DFT results

* β-zirconium nitride chloride: PBE+D3(BJ) calculated direct band gap 2.140 eV; vs expt.: smallest direct gap = 3.4 eV (at an unstated temperature, by optical absorption)
* 2H-tin(IV) sulfide [P-3m1]: PBEsol+D3(BJ) volume per atom 21 A^3/atom
* cubic lithium metal [Im-3m], (001) in-plane biaxial strain of +1.6%, no out-of-plane cell relaxation: LDA ρλ perpendicular to the c-axis 9.155 10⁻¹⁶ Ω m², bulk resistivity × MFP, c direction 9.149 10⁻¹⁶ Ω m², strain energy Es 0.913 meV/atom, average of the two in-plane principal stresses (tension taken as positive) 0.451 GPa
* tetragonal ordered Rb0.5Li0.5I [P4/mmm]: PBEsol crystal density 3.618 g/cm³, nearest-neighbor distance averaged over all atoms 3.408 Å, mean nearest-neighbour (NN) distance of rubidium for a coordination number of 6 3.412 Å, mean nearest-neighbour (NN) distance of lithium for a coordination number of 6 3.412 Å